Calculated properties

formula & space group & system & method & result & lab value \\
\hline
TaMo2 & P-3m1 & - & DFT-PBE & formation energy -0.10 eV/atom & - \\
SbTeI & P2$_1$/c, monoclinic & - & optB88-vdW & volume 38.7 Å³/atom & SbTeI (C2/m): volume 34.63 Å³/atom (diffraction) \\
Mg$_3$CuO$_4$ & Pm$\bar{3}$m, cubic & -1% biaxial strain in the (001) plane & PET-OMat-S (machine-learned potential) & energy relative to the unstrained cell 1.672 meV/atom; mean in-plane stress, positive in tension -2.893 GPa & - \\
Sc$_5$GaN$_6$ & P4/mmm, tetragonal & on the lattice of Sc5InN6 & DFT-PBEsol & mean distance to the nearest neighbour 2.220 Å; mean distance from the Ga site to its 6 nearest neighbours 2.233 Å & - \\
WP2 & C2/m & -1.5% biaxial strain in the (001) plane & DFT-PBE & density of states within about 0.2 eV of the Fermi level 0.267 states/eV per atom; energy relative to the unstrained cell 7.712 meV/atom; mean in-plane stress, positive in tension -5.627 GPa & - \\
ZnSiO$_3$ & Imm2, orthorhombic & +2% biaxial strain in the (010) plane, other dimensions held & PBEsol+D3 & theoretical band gap 2.38 eV & - \\
InAlGa2O6 & Cm & - & DFT-PBEsol & lowest optical phonon at the zone centre (negative if imaginary) 66.52 cm⁻¹ & - \\
Zn3BN3 & P4/mmm & - & SevenNet-0 (machine-learned potential) & lowest optical phonon at the zone centre (negative if imaginary) 69.87 cm⁻¹ & - \\
CaZn$_2$ & P6/mmm, hexagonal & - & DFT-PBE & formation energy -0.28 eV/atom & CaZn2 (Imma): formation enthalpy -22.5 kcal/mol (298 K) \\
TiCoCu$_2$ & Pmmm, orthorhombic & +0.75% uniaxial strain along [100] & DFT-PBE & volume 12.5 Å³/atom & - \\
zinc blende SiGe & - & - & optB88-vdW & volume 22.1 Å³/atom & - \\
NbZr$_3$O$_8$ & Pmm2, orthorhombic & - & DFT-PBE & lowest optical phonon at the zone centre (negative if imaginary) -57.04 cm⁻¹ & - \\